First-principles data

r2SCAN+SOC run on hexagonal AlV2TiC2 [P63/mmc] finished: density of states N(E) averaged over approximately E_F ± 0.4 eV = 0.417 states/eV per atom
r2SCAN run on trigonal Ti3AsO2 [P-3m1], lattice parameters set to Ti3PO2 values finished: density of states N(E) averaged over approximately E_F ± 0.2 eV = 0.742 states/eV per atom
MACE-MPA-0 (machine-learned potential) run on PtRh3Al4 [Im-3m], on the lattice of PtNi3Al4 finished: bulk modulus B_0 = 290 GPa
TPSS run on cubic Hg3BeS4 [P-43m] finished: enthalpy of formation = -0.31 eV/atom
rev-vdW-DF2 run on trigonal Al2Cd2Se3Te2 [P-3m1] (remark: doubtful) finished: hole effective mass m_h* harmonically averaged over directions = 0.656 m0
WC run on hexagonal SnAuSc [P-62m] finished: computed band gap = 0.00 eV
HSE06 run on orthorhombic Cu7Ni5 [Cmmm] finished: magnetic moment per atom = 0.25 Bohr magnetons per atom
HSE06 run on cubic MgTe [Fm-3m], +1% strain applied along the [001] axis finished: computed direct band gap = 2.978 eV, median photon energy hν for optical transitions = 5.150 eV, elastic strain energy = 0.652 meV per atom, applied uniaxial stress (σ > 0 for tension) = 0.800 GPa; vs expt.: unstrained MgTe (F-43m): band gap = 3.5 eV (quoted in the Experimental column of Table 1)
r2SCAN run on orthorhombic BaSi2 [Pnma], +3.6% biaxial strain in the (100) plane, other dimensions held finished: hole effective mass m_h* harmonically averaged over directions = 0.577 m0, elastic strain energy = 17.67 meV per atom, mean in-plane stress (negative in compression) = 2.521 GPa
HSE06 run on tetragonal ordered LaNiSn0.5Si0.5As [P4mm] finished: enthalpy of formation = -0.90 eV/atom
PBEsol run on orthorhombic As4N6O [Pnnm] finished: Hill shear modulus = 41.47 GPa, Hill-averaged Young's modulus = 108.2 GPa, Poisson's ratio (Voigt–Reuss–Hill average) = 0.304, polycrystalline longitudinal elastic wave velocity v_l = 6.264 km/s, isotropic aggregate V_S = 3.322 km/s
MACE-MPA-0 (machine-learned potential) run on monoclinic PbCdMg3SeTe4 [Cm] finished: enthalpy of formation = -0.72 eV/atom
AM05 run on ZrTa3 [Fm-3m] finished: volume = 18.6 Å³/atom
r2SCAN run on rhombohedral ordered Cd0.4Hg0.2Zn0.4Te [R3m], R3m ordered phase, 10% dissimilar pairs finished: ρ_calc = 6.081 g/cm^3, average nearest-neighbor distance ⟨d_NN⟩ = 2.735 angstrom, length of lattice vector a = 4.511 angstrom, unit cell dimension c = 111.0 angstrom
r2SCAN-L run on Ba2PtNiSe6 [Fm-3m] finished: density of states N(E) averaged over approximately E_F ± 0.2 eV = 0.980 states/eV per atom
r2SCAN run on rhombohedral CoB2SnO6 [R-3] finished: magnetic moment per atom = 0.30 Bohr magnetons per atom; vs expt.: saturation moment per atom = 0.213 μB (powder, in a saturating field, 1.8 K, saturation magnetization in fields up to 14 T)